DFT results

| crystal | symmetry | case | functional | remark | theoretical E$_g$ [eV] | experiment |
|---|---|---|---|---|---|---|
| FeMn$_3$Pt$_3$ | #1 | - | PBEsol+DMFT | - | 0.00 | - |
| Ag2CdCl4 | C2/m | on the lattice of K2CdCl4 | PBEsol | - | 1.70 | - |
| ordered Mg$_2$Cd$_{0.5}$Hg$_{0.5}$CuSe$_4$ | #6 | - | HSE06 | - | 0.00 | - |
| LiCu$_7$O$_4$ | #12 | - | PBEsol0 | - | 3.07 | - |
| CaSiP$_2$O$_8$ | #15 | -3.6% uniaxial strain along [001], other dimensions held | AM05 | - | 6.06 | - |
| Cu$_9$Cd$_2$Ge | #123 | - | HISS | - | 0.00 | - |
| ordered Mg$_{0.5}$Cd$_{0.25}$Zn$_{0.25}$S | #156 | P3m1 order with 10% unlike pairs | HSE06 | - | 3.04 | - |
| NiAu8In5 | Amm2 | - | SOGGA | - | 0.00 | - |
| PbSi$_5$Ge$_6$ | #156 | - | HISS+SOC | - | 0.00 | - |
| GaBSi$_4$As$_2$ | #82 | on the lattice of GaBSi4P2 | HSE06 | - | 0.50 | - |
| NbPtS$_2$TeSe | #1 | P1 order with 80% unlike pairs | HSE06+D3(BJ) | - | 0.00 | - |
| tetragonal Ca₂FeMoO₆ | P4/mmm, tetragonal | - | PBEsol+DMFT | - | 0.00 | - |
| WSeTe | - | sheet | LDA | - | 1.31 | - |
| In$_2$B$_4$PSb$_5$ | #156 | -1.5% biaxial strain in the (0001) plane | HSE06 | - | 0.00 | - |
| MoRuIrO$_6$ | #164 | - | PBEsol+DMFT | - | 0.00 | - |
| PdNb$_2$Te$_6$ | #12 | -4.5% uniaxial strain along [010], other dimensions held | vdW-DF-cx | - | 0.00 | - |
| ordered InCuHfSe$_{2.5}$S$_{0.5}$ | #6 | -1.5% uniaxial strain along [100] | PBEsol | doubtful: the gap is so narrow that the bands may be crossed or inverted | 0.06 | - |
| C$_6$H$_4$Br$_2$O$_2$Te | #7 | - | DSH | - | 4.53 | - |
| CO2 | P42/mnm | at 3 GPa | HSE06+D3 | - | 8.47 | - |
| MnHgF$_2$ | #12 | - | r2SCAN | - | 0.50 | - |
| TaMo$_2$B$_2$ | #127 | +2.4% biaxial strain in the (001) plane | WC | - | 0.00 | - |
| HfCuIr2Co2Al2 | P-4m2 | -3% biaxial strain in the (001) plane | BLYP | - | 0.00 | - |
| Cu$_3$In$_4$Sn | #99 | - | LDA | - | 0.00 | - |
| β-beryllium nitride | - | +1.5% biaxial strain in the (0001) plane | PBEsol | - | 3.28 | Be3N2 (Ia-3): band gap = 3.8 eV (film, ellipsometry) |